DFT results

Crystal  Symmetry  System  experiment  Method  Remark  Result
Fe$_{4}$CoPt$_{2}$Ni  P4mm  (1 1 0) surface plane, 5.7 Å slab  -  HSE06  doubtful: it includes the strain energy of another functional's geometry  surface energy 2.1 J m-2
MgSc$_{4}$C$_{2}$S  P$\bar{6}$m2  -  -  r2SCAN+rVV10  -  electronic DOS in a window of about ±0.4 eV centered on the Fermi energy 0.458 states/eV per atom
Ba$_{3}$Au$_{4}$Cu$_{2}$  C2/m  -  -  PBEsol  -  mean atomic volume 26 A^3/atom
WMoS$_{2}$Se$_{2}$  P2/m  two-dimensional crystal, 2-layer slab  WMoS2Se2 (alloy, P63/mmc): optical gap = 1.74 eV (nanostructure, UV-Vis absorbance)  vdW-DF2  -  calculated minimum direct band gap 1.678 eV
Cs$_{2}$K$_{2}$OsO$_{4}$  C2/m  (0 1 0) surface plane, 6.4 Å slab  -  MACE-MPA-0 (machine-learned potential)  -  surface energy 0.2 J m-2
In$_{5}$Ge  Cmmm  (0 1 0) surface plane, 8.2 Å slab  -  BEEF-vdW  -  work function φ 4.0 eV
Cr3Si-type Nb$_{3}$Si  -  Pt substituting for Nb (PtNb), 1/24 substitution  -  OFR2  doubtful: it includes the strain energy of another functional's geometry  ΔE$_{sub}$ -1.2 eV
KScSe$_{2}$  R$\bar{3}$m  (11$\bar{2}$0) surface plane, 7.9 Å slab  -  PBEsol  -  surface energy 0.5 J m-2
Ca4Au5In  P4/mmm  (110) surface, 5.0 Å film  -  r²SCAN  -  work function φ 2.9 eV
SrZrO3  Pnma  C substituting for O (site 1 of 2), 1 in 24  -  r²SCAN  -  cell spin magnetic moment 2 μ_B
Cu$_{11}$Al  P$\bar{6}$2m  (10$\bar{1}$0) surface plane, 11.4 Å slab  -  HSEsol  -  calculated electronic band gap 0.0 eV
Ag$_{3}$PSe$_{4}$  Pmn2$_{1}$  Mo substituting for Ag (MoAg) (site 2 of 2), 1/12 substitution  -  r²SCAN  -  mean distance between the dopant and its 6 nearest neighbours 2.768 Å; ΔV/V (per-atom volumes) 3.291 %
Y$_{6}$AsSe$_{5}$  C2/m  neutral Se vacancy (VSe) (site 2 of 3), 36-site supercell  -  PBEsol  -  electronic DOS in a window of about ±0.4 eV centered on the Fermi energy 0.467 states/eV per atom
β-iron(II) sulphate  -  -  FeSO4 (orthorhombic, Cmcm): ordered moment = 4.1 μB (for Fe, 4.2 K)  LC-ωPBE  -  calculated widest band gap in the vicinity of the Fermi level 10.08 eV; calculated occupied-unoccupied gap 10.08 eV; maximum local spin moment 3.562 μ_B
TiNbTa$_{8}$Mo$_{2}$  P$\bar{1}$  -  -  HSE06  -  electronic DOS in a window of about ±0.4 eV centered on the Fermi energy 0.838 states/eV per atom; highest Γ-point phonon frequency of the simulation cell 229.9 cm-1; NbTa$_{4}$Mo–TiTa$_{4}$Mo mixing energy (C2/m endmembers as reference) 1.297 meV per atom
C14 TaCo$_{2}$  P6$_{3}$/mmc  -  -  HSE06  doubtful  enthalpy of formation -0.1 eV per atom